DFT results

- zincblende indium monophosphide, shear strain of +2.4% between the [110] and [001] directions: WC calculated smallest direct gap 0.413 eV; vs measured: unstrained InP (cubic (-43m), F-43m): band gap = 1.35 eV
- Sn2Ge2SSe3 (R3m), +0.75% uniaxial strain along [11-20]: HSE06 calculated smallest direct gap 0.464 eV, energy relative to the unstrained cell 0.235 meV/atom, uniaxial stress, positive in tension 0.406 GPa
- Ga₂Zn₃Se₆ (R3): LDA calculated smallest direct gap 1.128 eV
- NBrCl (P1̄), +1.6% (100) biaxial strain: MS-PBEl calculated smallest direct gap 2.468 eV
- Sc₂MgSiO₆ (R3̄): r²SCAN50+SOC calculated smallest direct gap 10.22 eV
- h-BN-type magnesium monoxide, -0.75% (112̄0) biaxial strain: HSE06 calculated smallest direct gap 5.099 eV, energy relative to the unstrained cell 0.862 meV/atom, mean in-plane stress, positive in tension -1.522 GPa; vs measured: unstrained MgO (Fm-3m): band gap = 7.8 eV (direct)
- TiRb₂Cl₄Br₂ (I4/mmm), +2.4% (001) biaxial strain, out-of-plane dimension fixed: SCAN0 calculated smallest direct gap 4.099 eV
- Rb₂Se (dirubidium selenide) (Fdd2): EV93 calculated smallest direct gap 2.498 eV
- chalcostibite copper antimony disulphide (Pnma), -0.8% (001) biaxial strain: HSE06 calculated smallest direct gap 1.783 eV, energy relative to the unstrained cell 0.816 meV/atom, mean in-plane stress, positive in tension -0.796 GPa; vs measured: unstrained CuSbS2 (Pnma): smallest direct gap = 1.6 eV (300 K, optical absorption)
- Be₂SSe (I4̄2d), under an applied pressure of 12 GPa: WC calculated smallest direct gap 4.021 eV
- Ge2STe (Cm), +0.5% biaxial strain in the (001) plane: HSE06 calculated smallest direct gap 1.116 eV, energy relative to the unstrained cell 0.206 meV/atom, mean in-plane stress, positive in tension 0.268 GPa
- In₂CdGeAs₄ (I4̄2m): HSE06 calculated smallest direct gap 0.430 eV
- GaAl2N3 (P4/nmm), at 20 GPa: DD-r²SCANH calculated smallest direct gap 5.065 eV; vs measured: GaAl2N3 (alloy, P63mc): band gap = 4.87 eV (film, optical transmittance and reflectance)
- ZnTe (zinc telluride) (P6₄22), +1.2% (112̄0) biaxial strain: HSE06 calculated smallest direct gap 1.272 eV, energy relative to the unstrained cell 2.356 meV/atom, mean in-plane stress, positive in tension 1.191 GPa; vs measured: unstrained ZnTe (cubic, F-43m): band gap = 2.2 eV (298 K)
- HfPt3S8 (P-3m1), on the lattice of TiPt3S8: rVV10 calculated smallest direct gap 0.920 eV
- HfAgCsF₆ (P312), shear strain of +6.75% between the [11̄00] and [112̄0] directions: HSE06 calculated smallest direct gap 5.436 eV, energy relative to the unstrained cell 1.805 meV/atom, shear stress 0.380 GPa
- SnAlRe (P4/nmm): LDA (remark: doubtful: the gap is so narrow that the bands may be crossed or inverted) calculated smallest direct gap 0.577 eV
- MgNaRbO₂ (C2/c), +3% (001) biaxial strain: GW (G0W0 from HSE06) calculated smallest direct gap 5.223 eV
- AgAlSe₂ (silver aluminium diselenide) (P3m1), uniaxial [11̄00] strain of +0.75%: revTPSS calculated smallest direct gap 1.196 eV; vs measured: unstrained AgAlSe2 (I-42d): band gap = 2.5 eV
- HgCu₂GeSSe₃ (Cm): CAM-B3LYP calculated smallest direct gap 3.178 eV
- CuInTe₂ (copper indium ditelluride) (I4̄2d): HISS+SOC calculated smallest direct gap 1.037 eV; vs measured: band gap = 1.06 eV
- In₂RbKAs₂O (Cm), shear strain of +0.75% between the [010] and [100] directions: WC calculated smallest direct gap 0.690 eV
- CuFr₅O₂Te (P4/mmm), -3% (110) biaxial strain: HISS calculated smallest direct gap 2.009 eV
- SrCd2O3 (Immm): HSE03 calculated smallest direct gap 1.743 eV
- YAl2N3 (Cmc21), on the lattice of InAl2N3: HISS calculated smallest direct gap 4.598 eV
- MgSiO3 post-perovskite (Cmcm), +2% uniaxial strain along [010], other dimensions held: WC calculated smallest direct gap 4.527 eV; vs measured: unstrained MgSiO3 (enstatite, Pbca): band gap = 8.8 eV (300 K, normal-incidence specular reflectance)
- Cu₂ScLaO₄ (P3̄m1), in the YScCu₂O₄ lattice: HISS+SOC calculated smallest direct gap 4.005 eV
- KNaRb₂H₄ (Cmmm): HSE06 calculated smallest direct gap 3.621 eV
- InGa4As4P (Imm2): LDA calculated smallest direct gap 0.408 eV
- MgCd3Hg2Se6 (P3m1): HSE06 calculated smallest direct gap 0.796 eV
- RuInCsH₆ (P312): HSE06 calculated smallest direct gap 3.385 eV
- PbIrZrLi (F4̄3m), in the LiZrIrSn lattice: r2SCAN calculated smallest direct gap 2.218 eV